Simulation summary

titanium rhenium germanide (TiReGe) [P-62m, no. 189], -1% axial strain in the [11-20] direction
functional: r2SCAN
volume per atom: 15.0 Å3/atom

Li4Cu2Fe2O7 [C2/c]
functional: r2SCAN
maximum local spin moment: 4.080 Bohr magnetons

titanium vanadium tin selenide (Ti2VSnSe8) [P-3m1, no. 164]
functional: LDA
net magnetic moment μ: 0.09 μ_B/atom

C11b CuZr2
functional: PBE
mean density of states in a window of roughly ±0.2 eV centred on EF: 0.599 states/eV per atom
⟨vF⟩: 3.998 10⁵ m/s

cubic cesium lead bromide [Pm-3m, no. 221], (111)-plane biaxial strain: +1%
functional: PBE
total energy per atom referenced to zero strain: 0.517 meV/atom
⟨σ∥⟩ (tension positive): 0.197 GPa

tin tungsten oxide (SnWO5) [Cc, no. 9], pressurized to 2 GPa
functional: PBEsol
remark: doubtful
directionally averaged hole effective mass (harmonic mean): 5.747 m0

gallium aluminum nitride (Ga5AlN6) [P3m1, no. 156]
functional: WC
volume per atom: 11.4 Å3/atom

SiO2 (silica) [P1, no. 1]
functional: AM05
computed direct gap Eg,dir: 6.075 eV
experiment: SiO2 (P42/mnm): optical gap = 8.75 eV (single crystal, 290 K, optical absorption threshold)

CuPt-type In0.5Ga0.5P
functional: PBEsol
volume per atom: 22.7 Å3/atom

ordered Ge0.1Si0.9 [I-4, no. 82]
functional: HSE06@PBE
computed band-gap energy: 1.15 eV

CdMnTe2 [Pmmm]
functional: PBEsol
maximum local spin moment: 4.111 Bohr magnetons

L10 NiFe [P4/mmm], +1.8% shear strain between [110] and [001]
functional: PBEsol
remark: without LO-TO splitting
highest optical phonon frequency at Γ: 302 cm⁻¹

Co2Si (dicobalt silicide) [I4/mmm, no. 139]
functional: PBEsol
density ρ: 7.798 g/cm³
mean nearest-neighbor separation: 2.319 Å
a-axis length: 2.701 Å
c-axis lattice parameter: 8.518 Å
average distance from the Co site to its 10 nearest neighbors: 2.465 Å
experiment: Co2Si (C37, Pnma): density = 7.28 g/cm³

ScBiSe2Te [R3m]
functional: PBE+D3(BJ)
density ρ: 6.578 g/cm³
mean nearest-neighbor separation: 2.823 Å
a-axis length: 4.040 Å
c-axis lattice parameter: 28.90 Å
average distance from the Bi site to its 6 nearest neighbors: 2.980 Å

2H-tin disulfide, uniaxial ε_[1-100] = +1%, ε⊥ = 0
functional: GW (G0W0 from PBE)
computed band-gap energy: 2.01 eV
experiment: unstrained SnS2 (P-3m1): band gap = 2.28 eV (single crystal, 300 K, indirect, XPS and IPES)

Ag3SiP7 [P2_1/m, no. 11]
functional: r2SCAN
ΔHf: -0.06 eV atom⁻¹